Computed values

Ti$_2$TaV$_3$C$_4$ (space group P-3m1), at 12 GPa by HISS (remark: doubtful: the cell isn't fully relaxed) -> volume 10.8 Å³ per atom
FeBi2O6 (space group Pnnm), at 20 GPa by r2SCAN -> volume 11.6 Å³ per atom
Zr6CN5 (space group C2/m), +2% uniaxial strain along [010] by r2SCAN -> volume 12.4 Å³ per atom
YCu$_2$BiO$_2$Se$_2$ (space group Cmm2), P4mm order by SevenNet-0 (machine-learned potential) -> volume 17.1 Å³ per atom
ordered InP$_{0.5}$As$_{0.5}$ (space group P3m1) by r2SCAN -> volume 27.1 Å³ per atom
NbTa2Ge2Si4 (space group Fmm2) by PBEsol -> volume 14.9 Å³ per atom
Rb$_2$PuCl$_6$ (space group P-3m1) by PET-OMat-S (machine-learned potential) -> volume 32.7 Å³ per atom; vs measured: Rb2PuCl6 (P63mc): volume 31.11 Å³/atom (diffraction)
Li$_2$HfF$_6$ (space group P-31m), at 3 GPa by PBEsol -> volume 10.5 Å³ per atom; vs measured: Li2HfF6 (P-31m) at ambient pressure: volume 11.06 Å³/atom (293 K, diffraction)
α-ThSi2-type LaSi$_2$ (space group I4$_1$/amd) by PET-OMat-S (machine-learned potential) -> volume 21.7 Å³ per atom
Pd$_{15}$AgSn$_4$ (space group P4/mmm) by PBEsol -> volume 15.6 Å³ per atom
Ba$_2$CdH$_6$ (space group I4/mmm) by WC -> volume 14.2 Å³ per atom
Ta6HfRu (space group Fmmm) by PBEsol -> volume 17.3 Å³ per atom
InScN2 (space group P-3m1) by rev-vdW-DF2 -> volume 14.2 Å³ per atom
C$_{10}$H$_6$Te$_2$ (space group P-1), -3.6% biaxial strain in the (001) plane by PET-OMAD-S+D3(BJ) (machine-learned potential) -> volume 10.9 Å³ per atom; vs measured: unstrained C10H6Te2 (P-1): volume 13.11 Å³/atom (298 K, diffraction)
CdZn4Se4Te (space group R3m), -1% biaxial strain in the (0001) plane by HSE06 -> volume 25.0 Å³ per atom
C7H12Cl6N6O6 (space group C2) by vdW-DF-cx -> volume 11.2 Å³ per atom; vs measured: volume 12.30 Å³/atom (295 K, diffraction)